- Nb3MoS7Se in P3m1: r2SCAN+D3(BJ) (remark: doubtful) electronic density of states near the Fermi level (within about 0.4 eV) 0.512 states/eV per atom
- rhombohedral LiAgTaNbO₆ in No. 146: DFT (PBEsol) (remark: doubtful) directionally averaged hole effective mass (harmonic mean) 1.909 mₑ
- B1 magnesium sulfide, applied [001]–[110] shear of +3.6%: DFT (PBE) (remark: without LO-TO splitting) highest optical phonon frequency at Γ 224 1/cm; vs measured: unstrained MgS (Fm-3m): highest zone-centre phonon = 240 cm⁻¹ (infrared spectroscopy)
- AlPO4 in I-4, -1.5% biaxial strain in the (001) plane: DFT (PBEsol) (remark: without LO-TO splitting) highest optical phonon frequency at Γ 1085 1/cm
- WMoS₄, freestanding sheet: PET-OMat-S (machine-learned potential) frequency of the lowest Γ-point optical mode (negative values denote imaginary frequencies) 142.2 1/cm
- tetragonal CdZnO₂ in No. 115, uniaxial strain ε = -1.5% along [100]: CHGNet 0.3.0 (machine-learned potential) elastic strain energy 0.701 meV per atom, uniaxial stress (+ tensile, − compressive) -1.010 GPa
- tetragonal Ba₂SnTiO₆ in No. 123, at a pressure of 6 GPa: MS2 directionally averaged hole effective mass (harmonic mean) 1.428 mₑ
- rock-salt lead selenide: optB88-vdW incompressibility 53 GPa; vs measured: bulk modulus = 54.1 GPa (298 K)